DFT results

Mo2Re2S5Se3 [Pm] was studied in HSE06+D3(BJ), where its electronic DOS in a window of about ±0.4 eV centered on the Fermi energy equals 0.294 states/eV per atom. the intermetallic BaCaZn2Sn2(11-20) surface [P-3m1] (7.0 Å thick layer) was studied in GGA-PBEsol, where its electronic DOS in a window of about ±0.2 eV centered on the Fermi energy equals 0.489 states/eV per atom. Within HSE12, the intermetallic TiTa(100) surface [Cmmm] (4.6 Å thick layer) is found to have a calculated VBM–CBM gap of 0.00 eV. Within GGA-PBEsol, intermetallic La4InGa3 [R-3m] is found to have a lowest Γ-point phonon frequency excluding acoustic modes (imaginary reported as negative) of 56.33 cm^-1. A neutral Al-on-Sb antisite (next to 1 Al and 3 Ga) in Ga5Al3As6Sb2 [Pm] (32-atom cell) was studied in r2SCAN-L, where its calculated widest band gap in the vicinity of the Fermi level equals 0.263 eV and its calculated occupied-unoccupied gap equals 0.000 eV. the B2 VTc(110) surface (4.2 Å thick layer) was studied in HSE, where its work function φ equals 4.55 eV. Within GGA-PBEsol, a (11-20)-oriented surface of titanium chromium nitride Ti3CrN4 [R-3m] (5.9 Å thick layer) (remark: doubtful) is found to have an electronic DOS in a window of about ±0.2 eV centered on the Fermi energy of 0.552 states/eV per atom and a spin polarization P close to the Fermi level of 7.35 %. Measurements on CdO (Fm-3m) find a volume of 12.94 Å³/atom (diffraction). the cadmium oxide CdO [Fm-3m] was studied in rev-vdW-DF2, where its average volume per atom equals 13.3 Å3/atom.